formula, symmetry, system, method, computed E_gap [eV], experiment
BaMoS3, Pm-3m, -, DFT (r2SCAN), 0.0, -
Y6In2O, Fm-3m, -, hybrid DFT (HSE06), 0.0, -
Ni1 Si1, "Pmmn, orthorhombic", -, PBEsol+DMFT, 0.0, "Ni1 Si1 (Pnma): band gap = 0 eV (a metal, no gap)"
C1 I1 N1, "Pmmn, orthorhombic", -, r2SCAN+D3(BJ)-ATM, 4.3, -
Ru1 Sc1 Zn5, "P4/mmm, tetragonal", +2.4% biaxial strain in the (001) plane, MN12-SX, 0.0, -
Hf1 S4 V1, "C2/m, monoclinic", on the lattice of HfSnS4, TM, 0.0, -
Br6 Cu2 Mo1, "R-3, rhombohedral", on the lattice of Cu2MoCl6, r2SCAN+rVV10, 0.0, -
Pb2 Se1 Te1, "Cm, monoclinic", -, hybrid DFT (HSE06), 1.0, "PbSe0.5Te0.5 (alloy, Fm-3m): band gap = 0.3 eV (300 K, optical gap)"
Br1 I1 K1 Rb1, "P4/mmm, tetragonal", -1.6% biaxial strain in the (110) plane, DFT (PBEsol), 4.0, -
Al2 Hf1 O6 Sr1, "R32, rhombohedral", -, hybrid DFT (HSE06), 5.3, -
K2 S1 Se1 Te1 Zn2, "Cm, monoclinic", on the lattice of K2Cd2STeSe, PBEsol0, 3.0, -
Lu5 N6 Sc1, "C2/m, monoclinic", -, DFT (PBEsol), 0.0, -
InAl2BSb4, P-4m2, -, revTPSS, 0.0, -
Nb5 Ni1 Pt1 Ti1, "Pmm2, orthorhombic", +1.5% biaxial strain in the (100) plane, hybrid DFT (HSE06), 0.0, -
Al2 O6 Pb1 Zr1, "R3, rhombohedral", R3 order with 100% unlike pairs, DFT (r2SCAN), 3.5, -
Ba2LaNbO6, C2/m, -, HSE12, 5.1, -
Au1 Br7 Rb2, "I4/mmm, tetragonal", -, GW (G₀W₀@PBE), 2.9, -
beta-PbO2, P42/mnm, +0.5% biaxial strain in the (110) plane, DFT (PBEsol), 0.0, "unstrained PbO2 (β, P42/mnm): optical gap = 1.7 eV"
Co1 Se5 Ta1, "Cmcm, orthorhombic", +2.25% uniaxial strain along [100], hybrid DFT (HSE06), 0.0, -
Al5 Fe1 Ti4, "P4/mmm, tetragonal", on the lattice of Mn4FeAl5, DFT (LDA), 0.0, -
Br2 Cs3 O1 Rb1, "Immm, orthorhombic", -, hybrid DFT (HSE06), 1.7, -
S5 Se1 V3, "P3m1, trigonal", -, DFT (LDA), 0.0, -
Ge3 Hf2 Ru2 Si1, "Amm2, orthorhombic", on the lattice of Hf2Ni2SiGe3, hybrid DFT (HSE06), 0.0, -
C14H16Cl2N2O6, "P-1, triclinic", at 0.5 GPa, GW (G₀W₀@r2SCAN), 4.1, -
MnCr2SiSe6, R3, -, MS-PBEl, 0.3, -
C2 Cl4 N3 P1, "Cmcm, orthorhombic", +1.5% biaxial strain in the (010) plane, HISS, 5.5, -
Au2 Ga1 Zn1, "P6_3/mmc, hexagonal", -, DFT (LDA), 0.0, -
Cu2 Ni2 O6 Te1, "C2/m, monoclinic", -, SOGGA, 0.0, -
Pb4 S1 Te3, "R-3m, rhombohedral", +3% biaxial strain in the (0001) plane, GW (G₀W₀@r2SCAN), 0.6, -
In3 O2 Y6, "I4/mmm, tetragonal", +2.4% biaxial strain in the (001) plane, hybrid DFT (HSE06), 0.0, -
As2 Cs1 Mg3 N1 Zn1, "Pmm2, orthorhombic", -, DFT (r2SCAN), 0.3, -
ZnS, R3m, on the lattice of ZnSe, M05, 3.4, unstrained ZnS (phase not stated): band gap = 3.6 eV (bulk)